DFT results

[DFT-PBEsol] WC-type MoN (space group P-6m2, hexagonal): shear modulus μ = 186 GPa, Young's modulus = 480 GPa [expt.: MoN (P63mc): shear modulus 190 GPa (ultrasonic sound velocities)]
[r²SCAN+rVV10] LaCuBi2 (space group P4/nmm), (101) surface: electron work function = 4.2 eV
[r²SCAN+rVV10] Na3NbSe4 (space group P-421c): crystal density = 3.92 g/cm^3, energy relative to competing phases = 17 meV atom⁻¹, cohesive energy E_c = 3.76 eV/atom
[DFT (r2SCAN)] Al3CoSc2(21-30) (space group P6_3/mmc, hexagonal): electron work function = 3.8 eV
[DFT (r2SCAN)] La4K5HO8(11-1) (space group P-1, triclinic): E_surf = 0.8 J m-2
[DFT (r2SCAN)] Hf4H (space group P3m1, trigonal): E_form = -0.1 eV/atom
[r²SCAN+U] CrSrO3 (space group P4/mmm, tetragonal): shear modulus μ = 118 GPa, Young's modulus = 293 GPa
[DFT (r2SCAN)] Tc2AcGe2 (space group I4/mmm, tetragonal): E_form = -0.4 eV/atom
[hybrid DFT (HSE06)] chalcopyrite InLiSe2: theoretical min. direct gap = 2.57 eV, theoretical band gap with SOC = 2.45 eV [expt.: InLiSe2 (Pna21): band gap 2.86 eV; InLiSe2 (orthorhombic, Pna21): band gap 2.86 eV (direct)]
[DFT (r2SCAN)] Nb6Tc7Al (space group R-3), (10-10) surface: electron work function = 4.3 eV
[hybrid DFT (HSE06)] Sc3InO6 (space group Ia-3): magnetization M = 0.0 μ_B/atom
[DFT (r2SCAN)] Cd2Rh5SiB2 (space group Pmc2_1, orthorhombic): bulk elastic modulus = 181 GPa
[G0W0@r²SCAN] Cs6SiTeF8 (space group Fm-3m, cubic), gap: G0W0: theoretical minimum direct G0W0 band gap without excitonic effects = 4.89 eV
[DFT (r2SCAN)] WCaN2 (space group P-6m2, hexagonal): crystal density = 9.36 g/cm^3, energy relative to competing phases = 22 meV atom⁻¹, cohesive energy E_c = 5.98 eV/atom
[DFT (r2SCAN)] Ni2HfY (space group Amm2, orthorhombic): shear modulus μ = 33 GPa, Young's modulus = 90 GPa
[r²SCAN+rVV10] Sc6Ge7Br (space group Pmmn, orthorhombic): volume per atom = 20 Å3/atom